Within evGW0@r²SCAN, trigonal GaAs$_{5}$Se$_{6}$Te$_{3}$ (P3m1) (+1.5% biaxial strain in the (0001) plane) is found to have a computed energy gap of 0.5 eV.
tetragonal Ni$_{5}$Fe$_{2}$W (I4/mmm) was studied in PBEsol+DMFT, where its computed energy gap equals 0.0 eV.
orthorhombic MoW$_{3}$O$_{12}$ (Pmmm) (+1.6% biaxial strain in the (010) plane, other dimensions held) was studied in HSE06@PBE, where its computed energy gap equals 1.9 eV.
tetragonal GaAg$_{2}$BSe$_{4}$ (I-4) was studied in r2SCAN meta-GGA, where its computed energy gap equals 1.3 eV.
wurtzite ZnTe (P63mc) was studied in GW (G₀W₀@PBE), where its computed energy gap equals 2.3 eV. Experimentally, ZnTe (P63mc) has a band gap of 2.3 eV (nanostructure, micro-photoluminescence of single nanowires at room temperature).
Within HSE06 hybrid DFT, monoclinic Ga$_{4}$S$_{4}$SeTe (C2/m) (at 6 GPa) is found to have a computed energy gap of 0.0 eV.
Within DFT (PBEsol), orthorhombic Cu$_{5}$AuAg$_{2}$ (Amm2) (at 15 GPa) is found to have a computed energy gap of 0.0 eV.
Within HISS, rhombohedral NiPt$_{2}$Si$_{3}$ (R3m) (-3% biaxial strain in the (11-20) plane) is found to have a computed energy gap of 0.0 eV.
trigonal Ni$_{2}$PtFeMn$_{2}$ (P3m1) was studied in DFT (PBEsol), where its computed energy gap equals 0.0 eV.
orthorhombic Pt$_{4}$Mg$_{2}$B (Cmmm) (at 12 GPa) was studied in HSE06 hybrid DFT, where its computed energy gap equals 0.0 eV.
orthorhombic In$_{2}$TeSe (Fmmm) (-1.5% biaxial strain in the (010) plane) was studied in HSE06 hybrid DFT, where its computed energy gap equals 0.2 eV.
monoclinic CH$_{3}$F (P2$_{1}$/c) was studied in HSE06+D3(BJ), where its computed energy gap equals 8.9 eV.
trigonal Ca$_{6}$SO$_{2}$Cl$_{6}$ (P-31m) was studied in DFT-LDA, where its computed energy gap equals 3.6 eV.
Rb2O (Fm-3m) (on the lattice of K2O) was studied in DFT (PBEsol), where its computed energy gap equals 2.1 eV.
Within HSE12+SOC, monoclinic MoFeY$_{2}$CSi$_{2}$ (Cm) is found to have a computed energy gap of 0.0 eV.
trigonal Al$_{5}$GaB$_{2}$N$_{8}$ (P3m1) was studied in r²SCANh, where its computed energy gap equals 4.7 eV.
tetragonal SnNiRhLaSb (P4/nmm) (-3% biaxial strain in the (100) plane, other dimensions held) was studied in PBEsol+DMFT, where its computed energy gap equals 0.0 eV.
Cd3ZnTe2Se2 (Cm) (P1 order with 50% unlike pairs) was studied in DFT (PBEsol), where its computed energy gap equals 0.4 eV.
Within rVV10, C6H16Cu2N2O12 (P-1) (at 0.5 GPa) is found to have a computed energy gap of 0.5 eV.
Within r2SCAN meta-GGA, orthorhombic TiTaHf$_{2}$O$_{8}$ (C222) is found to have a computed energy gap of 0.6 eV.
tetragonal Ni$_{2}$PdHf$_{3}$ (P4/mmm) was studied in r2SCAN meta-GGA, where its computed energy gap equals 0.0 eV.
Within M06, LaSc3As4Se4 (Pm) (+2.25% biaxial strain in the (010) plane, other dimensions held) is found to have a computed energy gap of 1.1 eV.
Within HSE06 hybrid DFT, theta-Al$_{2}$O$_{3}$ is found to have a computed energy gap of 6.6 eV. Measurements on it find a band gap of 7.4 eV (θ).
tetragonal Zn$_{2}$CdMg$_{2}$Se$_{5}$ (I-4m2) (+3.6% uniaxial strain along [100]) was studied in HSE06 hybrid DFT, where its computed energy gap equals 2.5 eV.